Calculated properties

In experiments on YInO3 (P63cm), the band gap is 3.8 eV (powder, diffuse reflectance edge). We ran r2SCAN on YInO3 (R-3) and found that its calculated Eg is 3.65 eV.